DFT results

PBE gives CsCl-type caesium iodide a density ρ of 4.256 g cm⁻³, an average distance from each atom to its closest neighbor of 4.038 Å, an a of 4.663 Å and a ⟨d⟩ from the Cs site to its 8 NNs of 4.038 Å. In experiments on it, the density is 4.529 g/cm³ (CsCl type, X-ray density) and a = 4.57 Å (298 K).
PBE predicts that WZrFe2O8 in No. 38 (remark: not the ground state) has a density ρ of 5.068 g cm⁻³, an average distance from each atom to its closest neighbor of 1.855 Å, an a of 6.436 Å, a b of 5.965 Å, a lattice parameter c of 8.786 Å and a ⟨d⟩ from the Fe site to its 6 NNs of 2.092 Å.
PBE predicts that indium monophosphide (-1% [110] uniaxial strain) has a density ρ of 4.599 g cm⁻³, an average distance from each atom to its closest neighbor of 2.573 Å, a shortest In–neighbor distance in the first coordination shell of 2.573 Å, a maximum first-shell bond length around indium of 2.579 Å and a mean ε_trans of 0.264 %. In the lab, unstrained InP (F-43m) shows a density of 4.79 g/cm³ (300 K).
PBEsol gives BeCd2S3 in No. 156 a density ρ of 4.335 g cm⁻³, an average distance from each atom to its closest neighbor of 2.307 Å, an a of 3.867 Å, a lattice parameter c of 9.764 Å and a ⟨d⟩ from the Be site to its 4 NNs of 2.242 Å.
r2SCAN predicts that CrAuO2 in No. 166 (remark: not the ground state) has a density ρ of 9.671 g cm⁻³, an average distance from each atom to its closest neighbor of 2.019 Å, an a of 3.017 Å, a lattice parameter c of 18.35 Å and a ⟨d⟩ from the Au site to its 2 NNs of 2.077 Å.
LDA gives ordered Si0.1Ge0.9 in No. 160 a density ρ of 5.159 g cm⁻³, an average distance from each atom to its closest neighbor of 2.417 Å, an a of 3.960 Å, a lattice parameter c of 48.48 Å and a ⟨d⟩ from the Si site to its 4 NNs of 2.404 Å.
PBE gives hexagonal diamond elemental tin a density ρ of 5.369 g cm⁻³, an average distance from each atom to its closest neighbor of 2.875 Å, an a of 4.691 Å, a lattice parameter c of 7.708 Å and a ⟨d⟩ from the Sn site to its 4 NNs of 2.878 Å. When Sn (β (white, body-centred tetragonal), I41/amd) is measured, the density is 7.29 g/cm³.
PBE predicts that RuRh in R-3m has a density ρ of 12.16 g cm⁻³, an average distance from each atom to its closest neighbor of 2.697 Å, an a of 2.697 Å, a lattice parameter c of 13.26 Å and a shortest interatomic distance involving Rh of 2.697 Å.